DFT results

SrCrGeO5 in C2/c; PBE+U; volume 12.8 Å³ per atom
tetragonal lithium indate in I4₁/amd; PBEsol; volume 10.9 Å³ per atom
orthorhombic Al₃As₂Sb in Imm2; r2SCAN+D3(BJ); volume 24.6 Å³ per atom
K2AgSbCl6 in Fm-3m; PET-OMat-S (machine-learned potential); volume 30.6 Å³ per atom
monoclinic GeSSe in C2, I212121 ordering; PBEsol; volume 25.2 Å³ per atom
hexagonal CaZnGeAs₂ in P6̄m2; LDA; volume 23.0 Å³ per atom
orthorhombic chromium thiobromide in Pmmn, +1.6% [001] uniaxial strain; LDA; volume 21.2 Å³ per atom
orthorhombic CaZn₂S₂Te in Imm2; MACE-MPA-0 (machine-learned potential); volume 26.8 Å³ per atom
rhombohedral rubidium germanium triiodide in R3m, +1.5% isotropic strain within the (101̄0) plane; vdW-DF-cx; volume 41.9 Å³ per atom; vs experimental value: unstrained RbGeI3 (Pm-3m): volume = 43.07 Å³/atom (diffraction)
cubic TaW₃ in Pm3̄n, -2% isotropic strain within the (110) plane; EAM (force field); volume 16.3 Å³ per atom
Fe2NiPtB4 in Pm; MACE-MPA-0 (machine-learned potential); volume 8.7 Å³ per atom
hcp Hf in P63/mmc; r2SCAN; volume 22.2 Å³ per atom; vs experimental value: volume = 22.38 Å³/atom (diffraction)
WO in Pm-3m; MACE-MPA-0 (machine-learned potential); volume 14.2 Å³ per atom
Al4SnO8 in C2/m, +1.5% biaxial strain in the (001) plane; PBEsol; volume 10.8 Å³ per atom
cubic barium boride in Pm3̄m; PBEsol; volume 11.0 Å³ per atom; vs experimental value: volume = 11.11 Å³/atom (diffraction)
MgZnSSe in Pmm2, +2% uniaxial strain along [001]; PET-OMat-S (machine-learned potential); volume 23.5 Å³ per atom